Relaxed structures from a DFT study of interstitial Fe in WSe2 (P63/mmc)

They can include metastable forms and reference structures, such as a clean host or a free molecule. Learned potentials proposed many of the starting structures, and made any amorphous part.

A periodic cell (FeSe36W18, net moment 2 μB), relaxed in DD-RSH-CAM with forces of up to 0.34 eV/Å left:
55
Lattice="9.9001 0 0 4.95 8.5737 0 0 0 13.1509" pbc="T T T"
Fe 3.289 1.906 0.452
Se 1.547 0.893 1.714
Se 5.047 0.907 1.729
Se 8.254 0.961 1.706
Se 6.614 3.818 1.704
Se 9.89 3.815 1.692
Se 3.308 3.92 1.725
Se 4.954 6.67 1.707
Se 8.251 6.659 1.692
Se 11.545 6.666 1.718
W 3.313 1.922 3.341
W 6.62 1.921 3.375
W 9.862 1.934 3.373
W 4.973 4.768 3.372
W 8.255 4.766 3.359
W 11.52 4.752 3.37
W 6.605 7.568 3.373
W 9.877 7.595 3.372
W 13.199 7.623 3.358
Se 8.253 0.95 5.027
Se 1.665 0.959 4.991
Se 4.941 0.96 5.006
Se 3.305 3.805 5.007
Se 6.618 3.821 5.028
Se 9.887 3.818 5.033
Se 4.947 6.671 5.025
Se 8.251 6.656 5.033
Se 11.55 6.667 5.011
Se 3.299 1.903 8.129
Se 6.622 1.913 8.133
Se 9.876 1.908 8.134
Se 4.968 4.774 8.134
Se 11.532 4.774 8.134
Se 6.593 7.599 8.132
Se 9.902 7.598 8.133
Se 8.252 4.764 8.164
Se 13.197 7.617 8.162
W 1.618 0.934 9.76
W 4.991 0.933 9.759
W 8.253 0.956 9.808
W 6.602 3.812 9.806
W 9.91 3.808 9.805
W 3.304 3.855 9.76
W 4.957 6.67 9.807
W 8.253 6.68 9.804
W 11.547 6.667 9.808
Se 3.298 1.901 11.288
Se 6.59 1.899 11.457
Se 9.905 1.895 11.458
Se 4.942 4.759 11.457
Se 8.252 4.763 11.458
Se 11.557 4.756 11.457
Se 6.597 7.629 11.456
Se 9.899 7.628 11.457
Se 13.198 7.617 11.463

A periodic cell (FeSe36W18, charge -1, net moment 1 μB), relaxed in DD-RSH-CAM with forces of up to 0.29 eV/Å left:
55
Lattice="9.9001 0 0 4.95 8.5737 0 0 0 13.1509" pbc="T T T"
Fe 3.288 1.911 0.455
Se 1.529 0.894 1.702
Se 5.052 0.912 1.708
Se 8.246 0.963 1.705
Se 6.611 3.818 1.68
Se 9.9 3.815 1.683
Se 3.311 3.911 1.712
Se 4.955 6.663 1.704
Se 8.251 6.659 1.684
Se 11.543 6.662 1.71
W 3.308 1.923 3.333
W 6.617 1.945 3.369
W 9.862 1.936 3.369
W 4.984 4.757 3.368
W 8.252 4.76 3.351
W 11.527 4.753 3.367
W 6.608 7.574 3.365
W 9.877 7.595 3.364
W 13.194 7.616 3.352
Se 8.244 0.948 5.021
Se 1.665 0.96 4.986
Se 4.943 0.963 4.999
Se 3.307 3.804 5.006
Se 6.621 3.823 5.035
Se 9.893 3.819 5.03
Se 4.951 6.669 5.015
Se 8.253 6.656 5.026
Se 11.544 6.666 5.006
Se 3.296 1.906 8.14
Se 6.615 1.913 8.129
Se 9.881 1.906 8.133
Se 4.972 4.77 8.133
Se 11.53 4.774 8.136
Se 6.586 7.599 8.132
Se 9.906 7.599 8.135
Se 8.257 4.769 8.177
Se 13.196 7.618 8.17
W 1.607 0.922 9.768
W 4.998 0.93 9.766
W 8.246 0.969 9.812
W 6.599 3.801 9.812
W 9.92 3.795 9.812
W 3.309 3.868 9.768
W 4.962 6.659 9.814
W 8.248 6.699 9.811
W 11.543 6.662 9.812
Se 3.301 1.907 11.301
Se 6.582 1.9 11.475
Se 9.908 1.891 11.475
Se 4.947 4.75 11.472
Se 8.256 4.768 11.457
Se 11.558 4.757 11.468
Se 6.592 7.631 11.473
Se 9.905 7.63 11.467
Se 13.196 7.619 11.465

A periodic cell (FeSe36W18, charge -2, net moment 2 μB), relaxed in DD-RSH-CAM with forces of up to 0.13 eV/Å left:
55
Lattice="9.9001 0 0 4.95 8.5737 0 0 0 13.1509" pbc="T T T"
Fe 3.269 1.914 0.5
Se 1.509 0.878 1.698
Se 5.084 0.867 1.679
Se 8.247 0.967 1.722
Se 6.617 3.824 1.661
Se 9.895 3.812 1.682
Se 3.295 3.984 1.653
Se 4.959 6.659 1.713
Se 8.245 6.656 1.682
Se 11.546 6.657 1.693
W 3.319 1.935 3.313
W 9.867 1.946 3.383
W 6.611 1.974 3.368
W 5.001 4.741 3.366
W 8.243 4.757 3.356
W 11.509 4.78 3.37
W 6.616 7.57 3.374
W 9.891 7.552 3.37
W 13.178 7.6 3.355
Se 1.682 0.969 4.976
Se 4.94 0.952 4.979
Se 8.238 0.954 5.019
Se 3.297 3.805 4.996
Se 9.893 3.821 5.042
Se 4.954 6.66 5.015
Se 8.252 6.652 5.039
Se 11.548 6.664 5.031
Se 6.624 3.825 5.053
Se 6.614 1.916 8.115
Se 9.889 1.907 8.126
Se 4.974 4.768 8.127
Se 11.524 4.769 8.118
Se 6.585 7.599 8.125
Se 9.911 7.592 8.126
Se 3.294 1.908 8.166
Se 8.249 4.769 8.175
Se 13.195 7.622 8.175
W 1.594 0.907 9.775
W 5.026 0.915 9.769
W 8.242 0.994 9.808
W 6.588 3.787 9.809
W 9.928 3.797 9.81
W 3.296 3.9 9.776
W 4.973 6.649 9.812
W 11.535 6.636 9.806
W 8.248 6.71 9.809
Se 3.308 1.906 11.305
Se 6.588 1.904 11.484
Se 9.91 1.899 11.478
Se 4.955 4.754 11.483
Se 8.25 4.769 11.454
Se 11.549 4.759 11.487
Se 6.593 7.628 11.485
Se 9.911 7.619 11.472
Se 13.195 7.624 11.454

A periodic cell (FeSe36W18, charge +4), relaxed in DD-RSH-CAM with forces of up to 0.12 eV/Å left:
55
Lattice="9.9001 0 0 4.95 8.5737 0 0 0 13.1509" pbc="T T T"
Fe 3.283 1.959 0.462
Se 8.249 0.955 1.749
Se 6.61 3.817 1.743
Se 9.897 3.817 1.734
Se 8.255 6.648 1.736
Se 11.544 6.67 1.747
Se 1.59 0.892 1.776
Se 5.024 0.89 1.753
Se 3.301 3.933 1.786
Se 4.958 6.667 1.753
W 3.299 1.904 3.397
W 6.606 1.92 3.406
W 9.878 1.922 3.405
W 4.976 4.77 3.422
W 8.253 4.756 3.4
W 11.514 4.771 3.418
W 6.611 7.581 3.417
W 9.88 7.59 3.416
W 13.192 7.616 3.407
Se 1.655 0.957 5.032
Se 4.949 0.96 5.034
Se 8.251 0.959 5.048
Se 3.3 3.815 5.039
Se 6.616 3.813 5.061
Se 9.894 3.812 5.064
Se 4.952 6.676 5.061
Se 8.254 6.653 5.069
Se 11.546 6.677 5.06
Se 3.298 1.897 8.122
Se 6.618 1.907 8.102
Se 9.877 1.907 8.102
Se 4.961 4.772 8.1
Se 8.248 4.759 8.134
Se 11.535 4.775 8.099
Se 6.592 7.597 8.102
Se 9.902 7.599 8.101
Se 13.196 7.615 8.13
W 1.607 0.928 9.719
W 5.006 0.929 9.721
W 3.305 3.867 9.718
W 8.255 0.96 9.759
W 6.594 3.81 9.756
W 9.919 3.812 9.753
W 4.962 6.667 9.757
W 8.257 6.683 9.754
W 11.544 6.665 9.759
Se 3.298 1.899 11.248
Se 6.6 1.9 11.411
Se 9.901 1.9 11.408
Se 4.944 4.761 11.412
Se 8.25 4.762 11.404
Se 11.552 4.763 11.415
Se 6.594 7.62 11.41
Se 9.903 7.618 11.415
Se 13.197 7.616 11.414

A periodic cell (FeSe36W18, charge +4, net moment 4 μB), relaxed in DD-RSH-CAM with forces of up to 0.16 eV/Å left:
55
Lattice="9.9001 0 0 4.95 8.5737 0 0 0 13.1509" pbc="T T T"
Fe 3.313 1.881 0.429
Se 1.554 0.861 1.801
Se 5.049 0.863 1.802
Se 8.25 0.923 1.777
Se 6.612 3.78 1.763
Se 9.893 3.78 1.759
Se 3.302 3.878 1.807
Se 4.955 6.626 1.774
Se 8.253 6.622 1.758
Se 11.549 6.629 1.764
W 3.293 1.86 3.42
W 6.614 1.893 3.441
W 9.874 1.89 3.44
W 4.977 4.728 3.44
W 8.249 4.725 3.421
W 11.514 4.733 3.436
W 9.89 7.549 3.435
W 6.603 7.551 3.437
W 13.192 7.578 3.429
Se 1.652 0.921 5.058
Se 4.95 0.92 5.056
Se 8.25 0.919 5.078
Se 3.3 3.774 5.054
Se 6.617 3.789 5.087
Se 9.892 3.787 5.086
Se 4.95 6.636 5.077
Se 8.253 6.626 5.084
Se 11.551 6.636 5.079
Se 3.299 1.903 8.105
Se 6.62 1.908 8.088
Se 9.875 1.905 8.088
Se 4.966 4.774 8.087
Se 8.249 4.761 8.123
Se 11.53 4.775 8.086
Se 6.59 7.596 8.087
Se 9.903 7.595 8.086
Se 13.194 7.615 8.118
W 1.604 0.927 9.7
W 5.009 0.925 9.7
W 8.254 0.961 9.747
W 6.598 3.81 9.743
W 9.915 3.808 9.742
W 3.304 3.879 9.7
W 4.959 6.669 9.746
W 8.255 6.686 9.741
W 11.545 6.666 9.746
Se 3.3 1.907 11.201
Se 6.599 1.9 11.399
Se 9.899 1.899 11.398
Se 4.946 4.765 11.399
Se 8.25 4.764 11.393
Se 11.55 4.765 11.402
Se 6.593 7.624 11.397
Se 9.902 7.621 11.401
Se 13.195 7.618 11.403

A periodic cell (FeSe36W18, charge +2, atomic moments summing to 3.8 μB), relaxed in HSE06:
55
Lattice="9.9001 0 0 4.95 8.5737 0 0 0 13.1509" pbc="T T T"
Fe 3.302 1.914 0.444
Se 1.546 0.901 1.744
Se 5.051 0.907 1.743
Se 8.248 0.961 1.728
Se 6.612 3.819 1.712
Se 9.893 3.818 1.708
Se 4.952 6.665 1.721
Se 8.252 6.662 1.707
Se 11.551 6.668 1.711
Se 3.305 3.91 1.752
W 3.295 1.895 3.341
W 6.614 1.929 3.375
W 9.876 1.926 3.374
W 4.979 4.765 3.371
W 8.249 4.762 3.354
W 11.516 4.769 3.365
W 6.602 7.591 3.368
W 9.893 7.59 3.363
W 13.193 7.613 3.361
Se 1.655 0.955 4.991
Se 4.945 0.954 4.987
Se 8.249 0.951 5.013
Se 3.3 3.803 4.984
Se 6.615 3.822 5.021
Se 9.892 3.821 5.019
Se 4.949 6.669 5.011
Se 8.253 6.662 5.015
Se 11.55 6.669 5.012
Se 6.62 1.91 8.144
Se 9.878 1.907 8.145
Se 4.966 4.776 8.144
Se 11.532 4.776 8.142
Se 6.591 7.6 8.145
Se 9.904 7.598 8.143
Se 3.3 1.904 8.163
Se 8.251 4.763 8.178
Se 13.197 7.617 8.174
W 1.602 0.925 9.766
W 5.008 0.922 9.766
W 8.253 0.963 9.807
W 6.596 3.808 9.804
W 9.915 3.807 9.804
W 3.302 3.876 9.766
W 4.96 6.666 9.807
W 8.254 6.685 9.804
W 11.543 6.664 9.806
Se 3.301 1.904 11.258
Se 6.6 1.9 11.445
Se 9.898 1.898 11.444
Se 4.947 4.763 11.445
Se 8.251 4.763 11.439
Se 11.549 4.764 11.448
Se 6.594 7.62 11.444
Se 9.902 7.617 11.448
Se 13.196 7.616 11.445

A periodic cell (FeSe36W18, charge +1, atomic moments summing to 2.8 μB), relaxed in HSE06:
55
Lattice="9.9001 0 0 4.95 8.5737 0 0 0 13.1509" pbc="T T T"
Fe 3.301 1.909 0.431
Se 8.25 0.959 1.721
Se 6.606 3.816 1.715
Se 9.899 3.816 1.714
Se 4.954 6.667 1.721
Se 8.252 6.668 1.713
Se 11.549 6.669 1.717
Se 1.579 0.913 1.752
Se 5.02 0.917 1.751
Se 3.303 3.891 1.75
W 3.294 1.9 3.363
W 6.613 1.919 3.372
W 9.877 1.918 3.371
W 4.968 4.766 3.371
W 8.249 4.762 3.355
W 11.527 4.77 3.37
W 6.599 7.594 3.371
W 9.895 7.596 3.37
W 13.194 7.616 3.36
Se 8.249 0.949 5.011
Se 1.649 0.953 4.997
Se 4.95 0.954 4.996
Se 3.301 3.81 4.996
Se 6.614 3.82 5.014
Se 9.893 3.817 5.013
Se 4.946 6.67 5.011
Se 8.252 6.661 5.013
Se 11.554 6.671 5.012
Se 3.3 1.904 8.149
Se 6.619 1.911 8.144
Se 9.879 1.909 8.144
Se 4.966 4.774 8.144
Se 11.532 4.775 8.142
Se 6.593 7.599 8.144
Se 9.902 7.598 8.142
Se 8.25 4.763 8.173
Se 13.198 7.618 8.172
W 1.615 0.932 9.762
W 4.994 0.93 9.762
W 8.253 0.963 9.805
W 6.598 3.81 9.802
W 9.912 3.808 9.801
W 3.302 3.861 9.762
W 4.96 6.666 9.804
W 8.253 6.682 9.801
W 11.544 6.665 9.803
Se 3.3 1.904 11.286
Se 6.593 1.898 11.44
Se 9.905 1.897 11.44
Se 4.942 4.758 11.44
Se 8.251 4.762 11.439
Se 11.554 4.759 11.442
Se 6.597 7.627 11.44
Se 9.9 7.624 11.442
Se 13.197 7.617 11.442

A periodic cell (FeSe36W18, atomic moments summing to 2 μB), relaxed in HSE06 with forces of up to 0.23 eV/Å left:
55
Lattice="9.9001 0 0 4.95 8.5737 0 0 0 13.1509" pbc="T T T"
Fe 3.28 1.897 0.499
Se 1.527 0.884 1.672
Se 5.051 0.909 1.706
Se 8.254 0.961 1.704
Se 6.614 3.819 1.7
Se 9.89 3.818 1.687
Se 3.311 3.92 1.704
Se 4.955 6.67 1.705
Se 8.252 6.657 1.687
Se 11.547 6.667 1.714
W 3.315 1.918 3.293
W 8.255 4.766 3.344
W 13.2 7.622 3.342
W 6.618 1.923 3.355
W 9.864 1.937 3.355
W 4.973 4.766 3.353
W 11.519 4.752 3.352
W 6.61 7.572 3.353
W 9.877 7.595 3.353
Se 1.676 0.966 4.949
Se 4.934 0.963 4.967
Se 8.252 0.951 4.997
Se 3.302 3.795 4.967
Se 6.614 3.82 5
Se 9.889 3.819 5.004
Se 4.949 6.671 4.994
Se 8.251 6.658 5.004
Se 11.548 6.667 4.982
Se 3.299 1.904 8.172
Se 6.615 1.91 8.165
Se 9.885 1.906 8.167
Se 4.963 4.771 8.165
Se 8.251 4.763 8.188
Se 11.537 4.771 8.165
Se 6.595 7.607 8.165
Se 9.902 7.604 8.164
Se 13.199 7.619 8.187
W 1.623 0.938 9.792
W 4.986 0.935 9.79
W 8.252 0.96 9.823
W 6.6 3.811 9.821
W 9.91 3.808 9.82
W 3.303 3.851 9.791
W 4.959 6.669 9.822
W 8.254 6.679 9.82
W 11.547 6.668 9.822
Se 3.301 1.904 11.339
Se 6.593 1.9 11.463
Se 9.902 1.898 11.463
Se 4.945 4.76 11.462
Se 8.251 4.762 11.46
Se 11.553 4.76 11.463
Se 6.598 7.624 11.462
Se 9.9 7.623 11.463
Se 13.199 7.618 11.464

A periodic cell (FeSe36W18, charge -1, atomic moments summing to 1.2 μB), relaxed in HSE06 with forces of up to 0.22 eV/Å left:
55
Lattice="9.9001 0 0 4.95 8.5737 0 0 0 13.1509" pbc="T T T"
Fe 3.262 1.885 0.503
Se 1.516 0.884 1.669
Se 5.049 0.917 1.675
Se 8.244 0.964 1.698
Se 6.616 3.819 1.672
Se 9.899 3.815 1.676
Se 3.314 3.903 1.68
Se 4.955 6.66 1.696
Se 8.252 6.663 1.674
Se 11.545 6.665 1.703
W 3.3 1.911 3.28
W 6.617 1.949 3.348
W 9.865 1.934 3.347
W 4.994 4.757 3.345
W 8.252 4.763 3.331
W 11.525 4.751 3.341
W 6.61 7.577 3.343
W 9.873 7.599 3.339
W 13.196 7.617 3.331
Se 1.673 0.965 4.946
Se 4.935 0.969 4.954
Se 8.245 0.95 4.987
Se 3.308 3.794 4.955
Se 6.623 3.825 5.002
Se 9.896 3.821 4.993
Se 4.952 6.67 4.982
Se 8.258 6.66 4.992
Se 11.545 6.666 4.969
Se 3.296 1.904 8.186
Se 6.612 1.911 8.169
Se 9.885 1.905 8.169
Se 4.963 4.767 8.171
Se 8.256 4.767 8.208
Se 11.535 4.772 8.173
Se 6.589 7.604 8.166
Se 9.904 7.605 8.172
Se 13.196 7.618 8.199
W 1.613 0.925 9.797
W 4.993 0.936 9.801
W 8.25 0.967 9.832
W 6.598 3.805 9.833
W 9.921 3.796 9.832
W 3.308 3.859 9.804
W 4.963 6.662 9.833
W 8.247 6.698 9.83
W 11.543 6.665 9.83
Se 3.311 1.914 11.366
Se 6.588 1.902 11.482
Se 9.91 1.892 11.483
Se 4.947 4.753 11.48
Se 8.254 4.766 11.464
Se 11.555 4.763 11.478
Se 6.594 7.632 11.484
Se 9.904 7.626 11.477
Se 13.195 7.617 11.471

A periodic cell (FeSe36W18, charge -2), relaxed in HSE06 with forces of up to 0.11 eV/Å left:
55
Lattice="9.9001 0 0 4.95 8.5737 0 0 0 13.1509" pbc="T T T"
Fe 3.288 1.898 0.611
Se 1.566 0.909 1.556
Se 5.027 0.927 1.56
Se 6.604 3.813 1.647
Se 9.903 3.811 1.646
Se 3.313 3.888 1.558
Se 8.251 6.672 1.647
Se 8.248 0.968 1.671
Se 4.959 6.662 1.668
Se 11.547 6.667 1.667
W 3.293 1.902 3.24
W 6.598 1.929 3.309
W 9.892 1.923 3.309
W 4.968 4.748 3.307
W 11.535 4.748 3.301
W 8.249 4.762 3.294
W 6.611 7.606 3.307
W 9.88 7.611 3.302
W 13.197 7.616 3.293
Se 8.248 0.95 4.941
Se 1.677 0.97 4.914
Se 4.922 0.969 4.912
Se 3.3 3.78 4.913
Se 9.897 3.815 4.945
Se 4.949 6.669 4.94
Se 8.251 6.667 4.943
Se 11.55 6.669 4.934
Se 6.611 3.818 4.951
Se 3.299 1.905 8.236
Se 6.601 1.909 8.214
Se 9.895 1.905 8.211
Se 4.956 4.76 8.216
Se 8.254 4.763 8.232
Se 11.545 4.762 8.215
Se 6.597 7.614 8.21
Se 9.9 7.616 8.214
Se 13.199 7.62 8.225
W 1.639 0.946 9.855
W 4.964 0.946 9.859
W 8.252 0.965 9.862
W 3.302 3.827 9.861
W 6.601 3.808 9.864
W 9.915 3.802 9.866
W 4.962 6.666 9.861
W 8.251 6.687 9.864
W 11.545 6.666 9.857
Se 6.589 1.901 11.51
Se 9.909 1.894 11.512
Se 4.945 4.756 11.508
Se 8.254 4.764 11.501
Se 11.555 4.76 11.509
Se 6.597 7.631 11.511
Se 9.901 7.627 11.508
Se 13.199 7.619 11.498
Se 3.292 1.902 11.551

A periodic cell (FeSe36W18, charge +4), relaxed in HSE06:
55
Lattice="9.9001 0 0 4.95 8.5737 0 0 0 13.1509" pbc="T T T"
Fe 3.313 1.922 0.51
Se 5.005 0.909 1.746
Se 8.248 0.952 1.714
Se 6.61 3.817 1.711
Se 9.896 3.82 1.704
Se 4.949 6.667 1.716
Se 8.255 6.658 1.703
Se 11.552 6.67 1.71
Se 1.611 0.93 1.752
Se 3.29 3.883 1.756
W 3.299 1.902 3.355
W 6.611 1.917 3.359
W 9.876 1.919 3.355
W 4.963 4.766 3.363
W 8.252 4.76 3.352
W 11.52 4.773 3.368
W 6.603 7.592 3.357
W 9.89 7.589 3.365
W 13.194 7.617 3.361
Se 4.961 0.949 4.984
Se 1.643 0.952 4.98
Se 8.251 0.956 4.996
Se 3.299 3.819 4.989
Se 6.613 3.819 5
Se 9.891 3.813 5.004
Se 4.952 6.671 4.998
Se 8.248 6.661 5.004
Se 11.552 6.673 5.005
Se 3.297 1.901 8.192
Se 6.606 1.906 8.158
Se 9.885 1.904 8.158
Se 4.955 4.767 8.159
Se 8.248 4.762 8.178
Se 11.54 4.77 8.156
Se 6.592 7.607 8.157
Se 9.902 7.608 8.156
Se 13.198 7.619 8.174
W 1.619 0.934 9.777
W 4.99 0.933 9.779
W 8.253 0.963 9.794
W 6.598 3.809 9.793
W 9.915 3.81 9.791
W 3.303 3.856 9.778
W 4.958 6.669 9.795
W 8.255 6.684 9.792
W 11.55 6.668 9.793
Se 3.295 1.899 11.346
Se 6.604 1.9 11.437
Se 9.896 1.9 11.434
Se 4.95 4.764 11.437
Se 8.251 4.762 11.426
Se 11.548 4.766 11.439
Se 6.593 7.617 11.436
Se 9.906 7.613 11.438
Se 13.197 7.619 11.434

A periodic cell (FeSe36W18, charge +4, atomic moments summing to 3.8 μB), relaxed in HSE06 with forces of up to 0.12 eV/Å left:
55
Lattice="9.9001 0 0 4.95 8.5737 0 0 0 13.1509" pbc="T T T"
Fe 3.313 1.882 0.456
Se 1.559 0.865 1.791
Se 5.039 0.87 1.795
Se 8.249 0.922 1.778
Se 6.612 3.781 1.763
Se 9.893 3.78 1.758
Se 3.304 3.868 1.8
Se 4.954 6.626 1.774
Se 8.252 6.621 1.758
Se 11.55 6.63 1.764
W 3.292 1.86 3.401
W 6.612 1.893 3.426
W 9.877 1.889 3.425
W 4.977 4.726 3.425
W 8.249 4.725 3.408
W 11.516 4.732 3.42
W 6.604 7.554 3.423
W 9.89 7.552 3.419
W 13.192 7.577 3.417
Se 1.653 0.921 5.034
Se 4.947 0.921 5.03
Se 3.3 3.771 5.029
Se 8.25 0.92 5.052
Se 6.616 3.788 5.063
Se 9.893 3.786 5.061
Se 4.951 6.635 5.053
Se 8.253 6.627 5.059
Se 11.549 6.635 5.054
Se 3.298 1.902 8.136
Se 6.616 1.907 8.112
Se 9.879 1.904 8.113
Se 4.962 4.773 8.112
Se 8.249 4.761 8.142
Se 11.534 4.774 8.11
Se 6.591 7.601 8.112
Se 9.903 7.6 8.111
Se 13.195 7.616 8.138
W 1.608 0.929 9.721
W 5.004 0.927 9.721
W 3.304 3.873 9.72
W 8.254 0.961 9.756
W 6.597 3.81 9.753
W 9.915 3.808 9.752
W 4.959 6.669 9.756
W 8.255 6.685 9.752
W 11.546 6.667 9.756
Se 3.3 1.906 11.236
Se 6.602 1.901 11.397
Se 9.896 1.9 11.396
Se 4.948 4.767 11.398
Se 8.25 4.764 11.389
Se 11.548 4.767 11.4
Se 6.593 7.621 11.396
Se 9.903 7.618 11.4
Se 13.196 7.619 11.399

A periodic cell (FeSe36W18, charge +2, atomic moments summing to 3.9 μB), relaxed in DD-RSH-CAM with forces of up to 0.15 eV/Å left:
55
Lattice="9.9001 0 0 4.95 8.5737 0 0 0 13.1509" pbc="T T T"
Fe 3.303 1.917 0.419
Se 8.248 0.961 1.745
Se 6.611 3.818 1.73
Se 9.893 3.818 1.726
Se 4.954 6.665 1.74
Se 8.252 6.661 1.725
Se 11.549 6.668 1.729
Se 1.544 0.897 1.772
Se 5.053 0.904 1.771
Se 3.306 3.921 1.776
W 3.294 1.897 3.364
W 6.617 1.929 3.391
W 9.873 1.927 3.39
W 4.981 4.766 3.389
W 8.249 4.762 3.368
W 11.515 4.772 3.383
W 6.603 7.587 3.387
W 9.893 7.586 3.381
W 13.192 7.613 3.377
Se 1.653 0.954 5.003
Se 4.947 0.953 5
Se 8.249 0.95 5.025
Se 3.3 3.806 4.998
Se 6.618 3.822 5.033
Se 9.891 3.821 5.031
Se 4.948 6.669 5.025
Se 8.254 6.659 5.028
Se 11.55 6.668 5.026
Se 3.301 1.904 8.146
Se 6.624 1.912 8.132
Se 9.874 1.908 8.133
Se 4.969 4.779 8.131
Se 11.529 4.779 8.129
Se 6.59 7.596 8.132
Se 9.905 7.594 8.129
Se 8.251 4.764 8.169
Se 13.196 7.617 8.167
W 1.597 0.922 9.744
W 5.014 0.919 9.744
W 3.302 3.883 9.744
W 8.253 0.963 9.794
W 6.596 3.808 9.79
W 9.916 3.806 9.789
W 4.96 6.665 9.794
W 8.254 6.687 9.789
W 11.542 6.664 9.793
Se 3.302 1.905 11.212
Se 6.598 1.899 11.428
Se 9.9 1.897 11.427
Se 4.946 4.762 11.428
Se 8.251 4.763 11.422
Se 11.55 4.762 11.431
Se 6.594 7.622 11.427
Se 9.902 7.619 11.431
Se 13.196 7.616 11.429

A periodic cell (FeSe36W18, charge +1, atomic moments summing to 2.9 μB), relaxed in DD-RSH-CAM with forces of up to 0.12 eV/Å left:
55
Lattice="9.9001 0 0 4.95 8.5737 0 0 0 13.1509" pbc="T T T"
Fe 3.305 1.913 0.398
Se 8.25 0.959 1.735
Se 6.606 3.816 1.731
Se 9.9 3.816 1.729
Se 4.953 6.666 1.734
Se 8.252 6.668 1.728
Se 11.548 6.668 1.73
Se 1.582 0.914 1.775
Se 5.019 0.917 1.775
Se 3.301 3.89 1.774
W 3.294 1.9 3.384
W 6.615 1.918 3.385
W 9.875 1.916 3.383
W 4.968 4.768 3.384
W 8.249 4.762 3.366
W 11.526 4.773 3.383
W 6.597 7.592 3.383
W 9.897 7.594 3.382
W 13.194 7.616 3.371
Se 8.249 0.948 5.02
Se 1.647 0.951 5.008
Se 4.953 0.953 5.007
Se 3.301 3.813 5.007
Se 6.616 3.82 5.022
Se 9.891 3.818 5.021
Se 4.945 6.67 5.02
Se 8.252 6.659 5.021
Se 11.554 6.671 5.022
Se 3.3 1.905 8.134
Se 6.623 1.913 8.136
Se 9.876 1.91 8.136
Se 4.97 4.777 8.136
Se 11.528 4.777 8.134
Se 6.592 7.596 8.136
Se 9.903 7.594 8.133
Se 8.251 4.763 8.168
Se 13.197 7.618 8.169
W 1.613 0.931 9.743
W 4.997 0.928 9.743
W 3.302 3.865 9.743
W 8.253 0.963 9.796
W 6.598 3.81 9.793
W 9.912 3.808 9.792
W 4.96 6.666 9.796
W 8.253 6.682 9.791
W 11.543 6.665 9.794
Se 3.301 1.905 11.248
Se 6.59 1.897 11.426
Se 9.908 1.895 11.426
Se 4.94 4.756 11.427
Se 8.251 4.762 11.427
Se 11.556 4.758 11.428
Se 6.597 7.63 11.426
Se 9.9 7.627 11.428
Se 13.196 7.617 11.431

A periodic cell (FeSe36W18, atomic moments summing to 2 μB), relaxed in DD-RSH-CAM with forces of up to 0.18 eV/Å left:
55
Lattice="9.9001 0 0 4.95 8.5737 0 0 0 13.1509" pbc="T T T"
Fe 3.302 1.921 0.435
Se 8.251 0.961 1.732
Se 6.612 3.816 1.73
Se 9.892 3.816 1.72
Se 3.304 3.922 1.747
Se 4.953 6.67 1.731
Se 8.252 6.653 1.719
Se 11.545 6.666 1.741
Se 1.562 0.9 1.755
Se 5.038 0.904 1.756
W 3.311 1.932 3.351
W 6.622 1.921 3.383
W 9.86 1.934 3.382
W 4.975 4.774 3.381
W 8.253 4.763 3.369
W 11.518 4.761 3.381
W 6.606 7.56 3.383
W 9.879 7.58 3.383
W 13.197 7.62 3.368
Se 8.251 0.95 5.02
Se 1.665 0.956 4.981
Se 4.94 0.955 4.994
Se 3.303 3.812 5
Se 6.616 3.819 5.02
Se 9.887 3.818 5.026
Se 8.25 6.65 5.029
Se 4.946 6.671 5.02
Se 11.551 6.668 5.009
Se 3.299 1.903 8.138
Se 6.622 1.912 8.14
Se 9.877 1.909 8.14
Se 4.968 4.774 8.14
Se 11.532 4.775 8.139
Se 6.593 7.599 8.137
Se 9.903 7.598 8.138
Se 8.251 4.763 8.171
Se 13.197 7.618 8.169
W 1.616 0.933 9.752
W 4.99 0.932 9.752
W 8.253 0.959 9.799
W 6.599 3.81 9.796
W 9.912 3.809 9.796
W 3.302 3.856 9.752
W 4.959 6.668 9.797
W 8.254 6.681 9.794
W 11.546 6.666 9.797
Se 3.299 1.902 11.274
Se 6.59 1.897 11.431
Se 9.907 1.896 11.431
Se 4.941 4.758 11.43
Se 8.252 4.763 11.43
Se 11.557 4.757 11.432
Se 6.597 7.629 11.43
Se 9.899 7.628 11.431
Se 13.198 7.617 11.435

A periodic cell (FeSe36W18, charge -1, atomic moments summing to 1.3 μB), relaxed in DD-RSH-CAM with forces of up to 0.12 eV/Å left:
55
Lattice="9.9001 0 0 4.95 8.5737 0 0 0 13.1509" pbc="T T T"
Fe 3.278 1.93 0.507
Se 1.514 0.887 1.689
Se 5.081 0.878 1.682
Se 8.254 0.964 1.723
Se 6.614 3.812 1.691
Se 9.893 3.814 1.692
Se 3.297 3.971 1.675
Se 4.956 6.665 1.712
Se 8.249 6.652 1.689
Se 11.546 6.66 1.708
W 3.316 1.932 3.31
W 8.248 4.756 3.346
W 13.187 7.61 3.343
W 6.616 1.94 3.36
W 9.869 1.945 3.372
W 4.987 4.757 3.355
W 11.511 4.768 3.362
W 6.615 7.568 3.359
W 9.884 7.571 3.357
Se 1.679 0.963 4.95
Se 4.935 0.952 4.961
Se 8.246 0.95 4.997
Se 3.299 3.807 4.971
Se 6.615 3.817 5.01
Se 9.889 3.822 5.013
Se 4.953 6.667 4.989
Se 8.252 6.653 5.004
Se 11.543 6.667 4.997
Se 3.302 1.903 8.184
Se 6.618 1.916 8.154
Se 9.88 1.907 8.156
Se 4.968 4.769 8.161
Se 8.255 4.767 8.197
Se 11.531 4.774 8.156
Se 6.59 7.603 8.159
Se 9.906 7.593 8.155
Se 13.195 7.617 8.19
W 1.598 0.925 9.783
W 5.014 0.914 9.78
W 8.247 0.967 9.818
W 6.601 3.807 9.819
W 9.92 3.799 9.819
W 3.298 3.878 9.784
W 4.96 6.663 9.819
W 8.251 6.695 9.82
W 11.538 6.66 9.816
Se 3.31 1.899 11.325
Se 6.591 1.902 11.464
Se 9.903 1.894 11.465
Se 4.946 4.756 11.463
Se 8.256 4.766 11.452
Se 11.554 4.763 11.466
Se 6.592 7.632 11.466
Se 9.905 7.622 11.465
Se 13.195 7.618 11.457
